DFT results

| Formula | Space group | System | Functional | Remark | Result | expt. |
|---|---|---|---|---|---|---|
| polydymite (Ni3S4) | - | - | r2SCAN | doubtful: it includes the strain energy of another functional's geometry | formation energy -0.49 eV per atom | formation enthalpy -301.11 kJ/mol (298 K) |
| GeTi3O8 | P312, trigonal | -3% [0001] uniaxial strain | PBEsol | - | average strain perpendicular to the loading direction 1.083 % | - |
| WN | P6_3mc, hexagonal | - | PBE | - | Debye temperature (elastic) 334.7 K | - |
| SiO2 | I4_1/amd, tetragonal | - | LDA | - | atomic volume 8.4 Å^3/atom | SiO2 (P3221): volume 12.56 Å³/atom (diffraction) |
| TiWO5 | Pmn2_1, orthorhombic | - | LDA | - | atomic volume 12.8 Å^3/atom | - |
| PtFe | Pm-3m | on the lattice of NiFe | LDA | - | net magnetization 1.09 μB/atom | unstrained PtFe (P4/mmm): saturation moment per atom 1.7 μB (magnetization) |
| tetragonal SrZrO3 | I4/mcm, tetragonal | +1.6% [001] uniaxial strain, lateral dimensions fixed | PBEsol | - | calculated band-gap energy 3.54 eV | - |
| BiPCr2O6 | R3 | - | r2SCAN | not the ground state | largest local spin magnetic moment μ_spin 2.840 Bohr magnetons | - |
| SnS | P-6m2, hexagonal | - | PBEsol | - | lowest ω_opt(Γ) (< 0 if imaginary) -113.3 cm⁻¹ | - |
| AlBNAs | P3m1, trigonal | - | r2SCAN | - | calculated minimum direct band gap 0.808 eV | - |
| HfZrTi2Si8 | Cm, monoclinic | - | PET-MAD-S 1.6 (machine-learned potential) | - | atomic volume 15.3 Å^3/atom | - |
| MgZnO2 | Pmmn | -1% biaxial strain in the (010) plane | PBEsol | without LO-TO splitting | highest phonon wavenumber at q = 0 (without LO–TO splitting) 544 cm⁻¹ | - |
| vacancy-ordered double perovskite Rb2TeCl6 | - | - | PBE | - | atomic volume 32.8 Å^3/atom | volume 29.66 Å³/atom (diffraction) |
| BAlN2 | P-4m2, tetragonal | - | PBEsol | - | calculated minimum direct band gap 2.938 eV | - |
| B4 MgO | - | +3% isotropic strain within the (11-20) plane | rigid-ion Morse (force field) | - | lowest ω_opt(Γ) (< 0 if imaginary) 140.4 cm⁻¹ | - |
| ZrSnS3Se | P3m1, trigonal | - | MS2 | - | calculated band-gap energy 0.71 eV | - |